Compound & Space group & Case & Theory & Remark & Result & measured \\
\hline
Al1 Ca1 Ir1 Ti1 & F$\bar{4}$3m & - & N12 & - & mean atomic volume 16.5 A^3/atom & - \\
Ag1 Cu1 S1 & Cmcm & - & r²SCAN & - & calculated lowest direct band-gap energy E$_{dir}$ 0.466 eV & Ag1 Cu1 S1 (room-temperature orthorhombic (beta), Cmc21): band gap = 0.9 eV (optical diffuse reflectance) \\
Hf1 O4 Sn2 & P4$_{2}$/mbc & - & PBEsol & without LO-TO splitting & highest-frequency Γ mode without LO–TO splitting 645 1/cm & - \\
Mn3Fe3PtCo & P4mm & +0.75% biaxial strain in the (001) plane & PBEsol & doubtful & net magnetic moment μ 0.76 Bohr magnetons per atom & - \\
ordered Sn$_{3.5}$Si$_{2.5}$C & R3m & - & PET-OMAD-S (machine-learned potential) & - & enthalpy of formation 0.43 eV/atom & - \\
D0a MoNi$_{3}$ & - & - & PBEsol & - & cell length a 4.180 Å; cell parameter along the b axis 4.966 Å; c-axis length 4.406 Å; ρ 9.879 g/cm3; mean distance to the closest neighbouring atom 2.476 Å & a = 4.228, b = 5.064, c = 4.448 Å (diffraction, on the paper's own axes) \\
ordered Cs$_{1.5}$K$_{0.5}$AgP & Pm & - & r²SCAN & - & enthalpy of formation -0.41 eV/atom & - \\
ordered FeCu$_{2}$Se$_{0.5}$S$_{1.5}$ & Cm & - & PET-OMat-S (machine-learned potential) & - & mean atomic volume 14.1 A^3/atom & - \\
Ag1 Au1 Na2 Se2 & P$\bar{6}$m2 & - & PBEsol & - & N(E) within ~0.2 eV of E$_{F}$ 0.040 states/eV per atom; c$_{11}$ 92.29 GPa; c$_{12}$ 92.66 GPa; c$_{13}$ 16.45 GPa; c$_{33}$ 28.09 GPa; c$_{44}$ 9.22 GPa & - \\
Hf1 O6 Y2 Zn1 & C2/m & - & HSE06 & - & calculated E$_{gap}$ 5.36 eV & - \\
Co2 Fe3 Mn1 Ni6 & Pm & - & PET-OMat-S (machine-learned potential) & without LO-TO splitting & highest-frequency Γ mode without LO–TO splitting 288 1/cm & - \\
B2 Sc1 W1 & Amm2 & - & LDA & doubtful & avg. Fermi velocity v$_{F}$ 4.648 10⁵ m/s & - \\
Ag2 Au5 Mn1 & I4/mmm & - & r²SCAN+rVV10 & - & enthalpy of formation -0.15 eV/atom & - \\
Au1 Ca1 La1 S1 Se2 & Cmcm & under 4 GPa & r²SCAN & - & calculated E$_{gap}$ 1.52 eV & - \\
Ta7 W1 & R$\bar{3}$m & - & EAM (force field) & - & lowest zone-centre optic mode frequency (negative when imaginary) 82.65 1/cm & - \\
Pb2FeH6 & Fm-3m & - & LDA & - & lowest zone-centre optic mode frequency (negative when imaginary) 65.68 1/cm; onset of the high-absorption region (α ≥ 10/μm) 2.153 eV; power reflection coefficient at 589 nm 35.34 %; refractive index at a wavelength of 589 nm 3.877; imaginary part of the refractive index at 589 nm 0.445; refractive index at a wavelength of 193 nm 1.209 & - \\